Calculated properties

In experiments on AgGaTe2 (I-42d), the volume is 29.51 Å³/atom (diffraction) and the bulk modulus is 41.2 GPa (by x-ray diffraction under pressure, on a powder). Within AFQMC on the volume (with the RPA's size correction), silver gallium telluride (I$\bar{4}$2d) is found to have a volume by AFQMC of 30.16 Å³ per atom, a correction by AFQMC to the volume of 0.1 % and a bulk modulus by AFQMC of 49 GPa.

Within AFQMC on the volume (with the RPA's size correction and r2SCAN's curve), Al$_2$CNOSc (R3m) is found to have a volume by AFQMC of 11.21 Å³ per atom and a bulk modulus by AFQMC of 190.9 GPa.

Within AFQMC on the volume (with the RPA's size correction), S$_4$SnZn$_2$ (I$\bar{4}$) is found to have a volume by AFQMC of 22.03 Å³ per atom, a correction by AFQMC to the volume of -1.7 % and a bulk modulus by AFQMC of 45.1 GPa.